Calculated properties

Calculations on cubic PbSn7Rh4 (space group P-43m) with MACE-MPA-0 (machine-learned potential) yield a transverse speed of sound in a polycrystal of 1.650 km/s and an elastic Debye temperature of 197.0 K.
Measurements on GaN (P63mc) find a transverse speed of sound of 4.44 km/s (from the single-crystal elastic constants) and a Debye temperature of 600 K (298 K). With PBEsol, we obtain for rock-salt gallium nitride a transverse speed of sound in a polycrystal of 4.559 km/s and an elastic Debye temperature of 712.0 K.
With PET-OMat-S (machine-learned potential), we obtain for orthorhombic SnRu6Zr3Ge2 (space group Immm) a transverse speed of sound in a polycrystal of 3.143 km/s and an elastic Debye temperature of 414.4 K.
With PBEsol, we obtain for CaPb2WO6 (space group C2/m) a transverse speed of sound in a polycrystal of 2.031 km/s and an elastic Debye temperature of 282.4 K.
Calculations on triclinic Ga2MgS3Se (space group P1) with HSE06 yield a transverse speed of sound in a polycrystal of 2.567 km/s and an elastic Debye temperature of 297.7 K.
Calculations on Ga6N5As (space group P31m) with PBEsol yield a transverse speed of sound in a polycrystal of 3.775 km/s and an elastic Debye temperature of 533.9 K.
With PET-OMAD-S (machine-learned potential), we obtain for orthorhombic GaTa3B3 (space group Imm2) (remark: doubtful: it relaxed to a cell whose proportions differ from the given one's by over 8%) a transverse speed of sound in a polycrystal of 2.869 km/s and an elastic Debye temperature of 416.4 K.
Calculations on triclinic Zn3Mg3S2Se2Te2 (space group P1) with MACE-MPA-0 (machine-learned potential) yield a transverse speed of sound in a polycrystal of 2.216 km/s and an elastic Debye temperature of 249.1 K.
With PET-MAD-S 1.6 (machine-learned potential), we obtain for orthorhombic Sn2RhIr3Ti2 (space group C222) a transverse speed of sound in a polycrystal of 2.579 km/s and an elastic Debye temperature of 342.6 K.
With PBEsol, we obtain for cubic PdNi3Ru4P4 (space group P-43m) a transverse speed of sound in a polycrystal of 3.333 km/s and an elastic Debye temperature of 472.9 K.
With PET-MAD-S 1.6 (machine-learned potential), we obtain for tetragonal LiNaKAsS4 (space group I-4) a transverse speed of sound in a polycrystal of 2.404 km/s and an elastic Debye temperature of 277.2 K.
With PBEsol, we obtain for orthorhombic Na3Br2Cl (space group Cmcm) a transverse speed of sound in a polycrystal of 2.031 km/s and an elastic Debye temperature of 231.0 K.
With PBEsol, we obtain for orthorhombic PbSnCs4Sb4 (space group I222) a transverse speed of sound in a polycrystal of 0.945 km/s and an elastic Debye temperature of 88.01 K.
With MACE-MPA-0 (machine-learned potential), we obtain for CuAgGe2N2O2 (space group Pm) a transverse speed of sound in a polycrystal of 2.551 km/s and an elastic Debye temperature of 343.9 K.
Calculations on Fe3CoPd2 (space group P4/mmm) with r²SCAN yield a transverse speed of sound in a polycrystal of 2.848 km/s and an elastic Debye temperature of 403.7 K.
With PET-OMat-S (machine-learned potential), we obtain for orthorhombic Ir3CoBa2As4 (space group C222) a transverse speed of sound in a polycrystal of 1.952 km/s and an elastic Debye temperature of 233.4 K.